RbBrCl2 in R-3m | DFT-r2SCAN | volume 30.6 Å³/atom
hexagonal FePdS2 in P-6m2, #187, -1% uniaxial deformation along [0001] | DFT (LDA) (remark: doubtful) | energy relative to the unstrained cell 1.933 meV/atom | uniaxial stress, positive in tension -4.574 GPa
SrGeBr6 in Fm-3m | PBEsol+D3(BJ)-ATM (remark: doubtful: the gap is so narrow that the bands may be inverted) | mean electron effective mass 0.29 m_e
tetragonal Zr2MoAg in P4/mmm, #123 | N12 | density of states within about 0.2 eV of the Fermi level 0.880 states/eV per atom | mean Fermi velocity 3.678 10⁵ m/s
tetragonal spinel ZnV2O4, under 4 GPa | DFT-PBEsol | density of states within about 0.4 eV of the Fermi level 0.603 states/eV per atom | largest spin moment on one atom 1.510 μB; vs experiment: ZnV2O4 (I41/amd) at ambient pressure: ordered moment 0.65 μB (for V, 1.8 K, neutron powder diffraction)
orthorhombic AgCu2AsS4 in Pmn2_1, #31 | MACE-MPA-0 (machine-learned potential) | volume 20.0 Å³/atom
monoclinic TaNbI6Br2 in C2, #5, -1.5% uniaxial deformation along [010] | HSE06+D3 | volume 35.7 Å³/atom
InCl3, sheet, in the InBr3 lattice | HLE17 | mean electron effective mass 1.04 m_e
cubic SiCl4 in I-43m, #217 | AFQMC | cohesive energy 3.468 eV/atom
rhombohedral V3Ru3Ga2 in R3m, #160 | r²SCAN+SOC (remark: doubtful: the average over energy may be far from the value at the Fermi level itself, and can even change the other way) | density of states within about 0.2 eV of the Fermi level 0.557 states/eV per atom
trigonal NbMo3Se6Te2 in P3m1, #156, under biaxial strain of +1.6% in the (0001) plane | r²SCAN+D3(BJ) | strain normal to the (0001) plane -0.719 %
tetragonal Ti4NbCu3 in P4/mmm, #123 | DFT (LDA) | net magnetic moment 0.21 μB/atom